Simulation summary

Q: What does r2SCAN+D4 give for BrKO3 (space group R3m, no. 160) (+1.2% equibiaxial strain in (0001))?
A: The theoretical smallest direct gap is 4.117 eV.

Q: What does PBEsol+D3 give for CsAu (cesium auride) (space group Pm-3m, no. 221) (-1% equibiaxial strain in (001))?
A: The theoretical smallest direct gap is 1.078 eV.

Task: estimate the GGA-PBEsol result for GaN2Sc (space group P3m1, no. 156) (+2% equibiaxial strain in (0001)).
Answer: theoretical smallest direct gap 1.714 eV

Q: What does r²SCAN give for Mg3Sb2 (space group P-3m1) (-0.5% uniaxial strain along [11-20])?
A: The theoretical smallest direct gap is 1.778 eV.

Q: What does rSCAN give for AlBPSb (space group P3m1, no. 156) (constrained to the GaBPSb lattice)?
A: The theoretical smallest direct gap is 1.389 eV.

Q: What does HSE06@PBE give for CaAl2Si2-type As2BaMg2?
A: The theoretical smallest direct gap is 2.252 eV.

Q: What does GLLB-SC give for PbSb2O6-type CaSb2O6 (space group P-31m)?
A: The theoretical smallest direct gap is 5.841 eV.

In experiments on CdS (F-43m), the band gap is 2.42 eV (sphalerite, 298 K).
Q: What does GGA-PBE give for zinc-blende cadmium sulfide?
A: The theoretical smallest direct gap is 1.138 eV.

Task: estimate the GW (G0W0@PBE) result for ScInAlN3 (space group P3m1).
Answer: theoretical smallest direct gap 3.494 eV

Experiment gives unstrained C (Fd-3m) a smallest direct gap of 7.3 eV (ultraviolet reflectance with Kramers-Kronig analysis).
Q: What does GW (G0W0@PBE) give for C (space group Fd-3m) (+0.8% biaxial strain in the (001) plane)?
A: The theoretical smallest direct gap is 7.152 eV.

Task: estimate the SCAN result for KO (potassium peroxide) (space group P63/mmc, no. 194).
Answer: theoretical smallest direct gap 2.802 eV

Experiment gives BN (hexagonal (h-BN), P63/mmc) a smallest direct gap of 6.45 eV (film, doped, 300 K, photocurrent excitation spectroscopy).
Task: estimate the GW (G0W0@PBE) result for BN (boron nitride) (space group Fmm2, no. 42) (2 GPa).
Answer: theoretical smallest direct gap 6.140 eV

In the lab, unstrained KBr (rock salt, Fm-3m) shows a band gap of 7.4 eV (mostly low-temperature values).
Q: What does GGA-PBEsol give for KBr (potassium bromide) (space group Fm-3m, no. 225) (constrained to the KCl lattice)?
A: The theoretical smallest direct gap is 4.768 eV.

Experimentally, CaSe (Fm-3m) has a smallest direct gap of 4.9 eV (NaCl type, single crystal, 2 K, direct gap at X point).
Q: What does HSE give for B1 calcium selenide?
A: The theoretical smallest direct gap is 4.024 eV.

Q: What does GW (G0W0@PBE) give for antifluorite sodium sulfide (space group Fm-3m, no. 225)?
A: The theoretical smallest direct gap is 4.226 eV.

In experiments on unstrained AlN (adamantine, P63mc), the band gap is 6.2 eV (300 K).
Q: What does HSE give for AlN (aluminum nitride) (+2% equibiaxial strain in (0001))?
A: The theoretical smallest direct gap is 5.057 eV.